{"compound": "SrZn2AlSi", "space_group": "I4mm", "system": "(100) surface, 6.4 Å film", "method": "HSE12s", "E_vac − E_F [eV]": 3.6}
{"compound": "Au₄Ag₅ (110)", "space_group": "No. 139", "system": "thickness t = 12.2 Å", "method": "PBEsol", "E_vac − E_F [eV]": 4.8}
{"compound": "RbNaTa₂O₆", "space_group": "No. 123", "system": "neutral oxygen monovacancy (V_O) (2-fold site), 30-atom supercell", "method": "Hartree-Fock", "remark": "doubtful: a hybrid seldom loses a moment, so this one has probably kept a false state from its start", "total magnetic moment per cell [Bohr magnetons]": 0.000, "largest local spin magnetic moment μ_spin [Bohr magnetons]": 0.000}
{"compound": "TiCr2", "space_group": "Fd-3m", "system": "Rh substituting for Ti, 1 in 8", "method": "r²SCAN", "length of lattice vector a [Å]": 6.799, "⟨d_NN⟩ (dopant site, 16-fold coordination) [Å]": 2.855, "lattice volume change on a per-atom basis [%]": -1.061}
{"compound": "Ti₅C₄O", "space_group": "No. 166", "system": "carbon-site chlorine (Cl_C) (site 1 of 2), 1 of 16 replaced", "method": "HSE06", "substitution energy E_sub [eV]": 1.5}
{"compound": "Ti₂Mo₂S₇Te", "space_group": "No. 156", "system": "neutral molybdenum-on-titanium antisite defect (Mo_Ti) (6-fold site), 36-atom supercell, elemental reference states", "method": "MACE-MPA-0 (machine-learned potential)", "remark": "doubtful: it includes the strain energy of another functional's geometry", "formation energy E_f [eV]": 0.6}
{"compound": "Ti₆PdIn", "space_group": "No. 200", "system": "neutral indium monovacancy (V_In), 32-atom supercell", "method": "BLYP", "electronic DOS in a window of about ±0.4 eV centered on the Fermi energy [states/eV per atom]": 1.449}
{"compound": "ilmenite-type MgGeO₃", "space_group": "No. 148", "system": "oxygen-site sulfur (S_O), with 16.7% sulfur", "method": "HISS", "calculated largest energy gap near the Fermi level [eV]": 5.556, "calculated HOMO-LUMO gap [eV]": 5.556, "experiment": "undoped MgGeO3 (Pbca): optical gap = 5.68 eV (polycrystal, 295 K, diffuse reflectance)"}